Computed values

PBE run on CuAu-ordered GaSb0.5As0.5 finished: bulk modulus K = 51 GPa
CHGNet 0.3.0 (machine-learned potential) run on rhenium ditelluride, ultrathin sheet, lattice fixed to that of WTe2 finished: lowest zone-centre optic mode frequency (negative when imaginary) = 98.37 cm⁻¹
r2SCAN run on rutile WO2 (P42/mnm) finished: near-Fermi-level density of states (DOS, window half-width ≈ 0.2 eV) = 0.268 states/eV per atom
PBEsol run on NbBiSe4 (Cmmm) finished: a-axis lattice constant = 9.288 Å, lattice parameter b = 9.352 Å, unit-cell parameter c = 3.793 Å, density ρ = 6.227 g/cm^3, mean nearest-neighbour (NN) spacing = 2.601 Å
PBE run on α-titanium, P = 8 GPa finished: near-Fermi-level density of states (DOS, window half-width ≈ 0.2 eV) = 1.028 states/eV per atom, avg. Fermi velocity vF = 2.828 10⁵ m/s
rigid-ion Morse (force field) run on SnTiBa2O6 (P4/mmm), +2% uniaxial strain parallel to [001] finished: mean atomic volume = 13.5 Å^3/atom
LDA run on Sr2PbNbO6 (P4/mmm) (remark: doubtful: it includes the strain energy of another functional's geometry) finished: formation energy per atom = -2.58 eV/atom
LAK run on magnesium germanium nitride (R3m), (0001) in-plane biaxial strain of +1% finished: strain-induced change in total energy = 2.592 meV per atom, avg. in-plane stress (+ = tension) = 3.457 GPa
PBE run on SnLi2Pb (Fm-3m), strained +1.5% in shear between [110] and [001] finished: strain-induced change in total energy = 0.186 meV per atom, shearing stress = 0.274 GPa
HSE03 run on SnGeSi4 (P-1), -1.5% uniaxial strain parallel to [010] finished: calculated band gap = 0.74 eV
MACE-MPA-0 (machine-learned potential) run on vacancy-ordered double perovskite cesium platinum iodide finished: mean atomic volume = 46.0 Å^3/atom [experimental value: volume 40.73 Å³/atom (diffraction)]
PBE+D3(BJ) run on WMoSe2Te2 (P-6m2) finished: C13 = 15.12 GPa, C33 = 70.91 GPa, C44 = 27.44 GPa, VRH Poisson's ratio = 0.183